Simulation summary

| Formula | Symmetry | Case | Functional | Result | lab value |
|---|---|---|---|---|---|
| ZnCd2WN4 | Pc | +0.75% biaxial strain in the (001) plane | r2SCAN | lattice constant a 5.655 Å; lattice constant b 5.928 Å; lattice constant c 8.857 Å; density 7.649 g/cm³; mean distance to the nearest neighbour 1.994 Å; shortest distance from W to its first shell of neighbours 1.869 Å | - |
| Cd₂Sb₂O₇ | Fd-3m | - | PBEsol | lattice constant a 10.33 Å; density 7.001 g/cm³; mean distance to the nearest neighbour 2.051 Å; shortest distance from Cd to its first shell of neighbours 2.236 Å; longest distance from Cd to its first shell of neighbours 2.236 Å | a = 10.18 Å (cubic, romeite type) |
| Pt₂MoSi₃ | Pmc2₁ | +1% axial strain in the [100] direction | r2SCAN | lattice constant a 3.527 Å; lattice constant b 9.172 Å; lattice constant c 5.487 Å; density 10.67 g/cm³; mean distance to the nearest neighbour 2.438 Å; shortest distance from Si to its first shell of neighbours 2.387 Å | Pt2MoSi3 (Pmc21): a = 3.484, b = 9.151, c = 5.482 Å (293 K, diffraction, on the paper's own axes) |
| Ga₃Fe | P4₂/mnm | (001)-plane biaxial strain: +2% | r2SCAN | lattice constant a 6.310 Å; lattice constant c 6.355 Å; density 6.957 g/cm³; mean distance to the nearest neighbour 2.378 Å; shortest distance from Fe to its first shell of neighbours 2.377 Å; longest distance from Fe to its first shell of neighbours 2.806 Å | unstrained Ga3Fe (tetragonal Ga3Fe type, P42/mnm): a = 6.263, c = 6.555 Å (powder, X-ray diffraction) |
| WC-type NbN | - | - | PBE | lattice constant a 2.960 Å; lattice constant c 2.881 Å; density 8.119 g/cm³; mean distance to the nearest neighbour 2.235 Å; shortest distance from Nb to another atom 2.235 Å | a = 2.94, c = 2.79 Å (diffraction); NbN (hexagonal): density 8.4 g/cm³ |
| Ga4Al2P5As | Cm | +1% biaxial strain in the (001) plane | PBEsol | lattice constant a 14.53 Å; lattice constant b 3.907 Å; lattice constant c 9.176 Å; density 3.732 g/cm³; mean distance to the nearest neighbour 2.370 Å; shortest distance from Al to its first shell of neighbours 2.363 Å | - |
| ZrSi3O8 | P-4m2 | +3% biaxial strain in the (001) plane | PBEsol | lattice constant a 5.641 Å; lattice constant c 7.666 Å; density 2.066 g/cm³; mean distance to the nearest neighbour 1.654 Å; shortest distance from O to its first shell of neighbours 1.619 Å; longest distance from O to its first shell of neighbours 1.641 Å | - |
| C5Si7 | P3m1 | - | PBEsol | lattice constant a 3.124 Å; lattice constant c 16.57 Å; density 3.043 g/cm³; mean distance to the nearest neighbour 1.853 Å; shortest distance from Si to its first shell of neighbours 1.880 Å; longest distance from Si to its first shell of neighbours 1.924 Å | - |
| GaInSbCl | P3m1 | pressurized to 1 GPa | rev-vdW-DF2 | lattice constant a 3.597 Å; lattice constant c 19.62 Å; density 5.161 g/cm³; mean distance to the nearest neighbour 2.739 Å; shortest distance from Cl to its first shell of neighbours 2.649 Å; longest distance from Cl to its first shell of neighbours 2.820 Å | - |
| RbCo2F5 | Imma | - | PBE+U | lattice constant a 6.318 Å; lattice constant b 7.525 Å; lattice constant c 10.69 Å | - |
| MgZn5O6 | P3m1 | - | PBEsol | lattice constant a 3.247 Å; lattice constant c 15.59 Å; density 5.218 g/cm³; mean distance to the nearest neighbour 1.973 Å; shortest distance from Mg to its first shell of neighbours 1.961 Å; longest distance from Mg to its first shell of neighbours 1.983 Å | - |
| orthorhombic NiGe | Pnma | +1% axial strain in the [010] direction | PBE | lattice constant a 5.379 Å; lattice constant b 3.516 Å; lattice constant c 5.826 Å; density 7.918 g/cm³; mean distance to the nearest neighbour 2.355 Å; shortest distance from Ni to its first shell of neighbours 2.355 Å | NiGe (Pnma): a = 5.4, b = 3.45, c = 5.85 Å (powder, X-ray diffraction, on the paper's own axes) |
| Y3InN4 | Cmmm | - | PBEsol | lattice constant a 6.731 Å; lattice constant b 9.690 Å; lattice constant c 3.411 Å; density 6.531 g/cm³; mean distance to the nearest neighbour 2.382 Å | - |
| Sn₂Cu₃Ni₃ | R-3m | pressurized to 10 GPa | PBE | lattice constant a 4.165 Å; lattice constant c 20.64 Å; density 9.707 g/cm³; mean distance to the nearest neighbour 2.542 Å; shortest distance from Sn to its first shell of neighbours 2.537 Å; longest distance from Sn to its first shell of neighbours 2.984 Å | - |
| RuTiW₂O₈ | P2/m | (001)-plane biaxial strain: +3% | PBE | lattice constant a 4.973 Å; lattice constant b 2.952 Å; lattice constant c 9.268 Å; density 7.870 g/cm³; mean distance to the nearest neighbour 1.967 Å; shortest distance from Ru to its first shell of neighbours 2.047 Å | - |
| Sn₃TiS₈ | Pm | (001)-plane biaxial strain: -0.8% | PBE+D3(BJ) | lattice constant a 6.250 Å; lattice constant b 3.565 Å; lattice constant c 11.56 Å; density 4.259 g/cm³; mean distance to the nearest neighbour 2.513 Å; shortest distance from Sn to its first shell of neighbours 2.531 Å | - |
| Tl2CsScF6 | I4/m | at 8 GPa | r2SCAN | lattice constant a 6.073 Å; lattice constant c 9.424 Å; density 6.694 g/cm³; mean distance to the nearest neighbour 2.196 Å; shortest distance from F to its first shell of neighbours 1.975 Å; longest distance from F to its first shell of neighbours 2.009 Å | - |
| Na₂NF | P-6m2 | pressurized to 5 GPa | PBEsol | lattice constant a 3.532 Å; lattice constant c 9.458 Å; density 2.568 g/cm³; mean distance to the nearest neighbour 2.069 Å | - |
| Al₂CdS₄ | I-4 | - | LDA | lattice constant a 5.448 Å; lattice constant c 10.09 Å; density 3.266 g/cm³; mean distance to the nearest neighbour 2.286 Å | a = 5.55, c = 10.3 Å (defect chalcopyrite, 298 K), density 3.06 g/cm³ (thiogallate) |
| Ba3CoRuO6 | C2/c | - | PBE+U | lattice constant a 9.402 Å; lattice constant b 10.17 Å; lattice constant c 7.269 Å; β of the conventional cell 93.40 ° | - |
| 21R-SiC | - | +1.5% axial strain in the [0001] direction | PBEsol | lattice constant a 3.077 Å; lattice constant c 53.69 Å; density 3.177 g/cm³; mean distance to the nearest neighbour 1.890 Å; shortest distance from Si to its first shell of neighbours 1.889 Å; longest distance from Si to its first shell of neighbours 1.915 Å | unstrained SiC (21R (ccchcch stacking), R3m): a = 3.073, c = 52.78 Å (hexagonal axes); unstrained SiC (α (6H), P63mc): density 3.2 g/cm³ |
| Si2CN4 | Aea2 | +2% biaxial strain in the (001) plane | PBE | lattice constant a 5.638 Å; lattice constant b 14.29 Å; lattice constant c 4.843 Å; density 2.115 g/cm³; mean distance to the nearest neighbour 1.513 Å; shortest distance from Si to its first shell of neighbours 1.724 Å | Si2CN4 (Aea2): a = 5.44, b = 13.58, c = 4.81 Å (powder, diffraction, on the paper's own axes) |
| ZnHgTe₂ | P-4m2 | -1.5% axial strain in the [001] direction | PBE | lattice constant a 4.540 Å; lattice constant c 6.336 Å; density 6.628 g/cm³; mean distance to the nearest neighbour 2.730 Å; shortest distance from Te to its first shell of neighbours 2.690 Å; longest distance from Te to its first shell of neighbours 2.851 Å | - |
| ZnCd₄SeS₄ | Cm | +2.4% axial strain in the [010] direction | PBEsol | lattice constant a 13.49 Å; lattice constant b 4.164 Å; lattice constant c 9.971 Å; density 4.960 g/cm³; mean distance to the nearest neighbour 2.458 Å; shortest distance from Se to its first shell of neighbours 2.607 Å | - |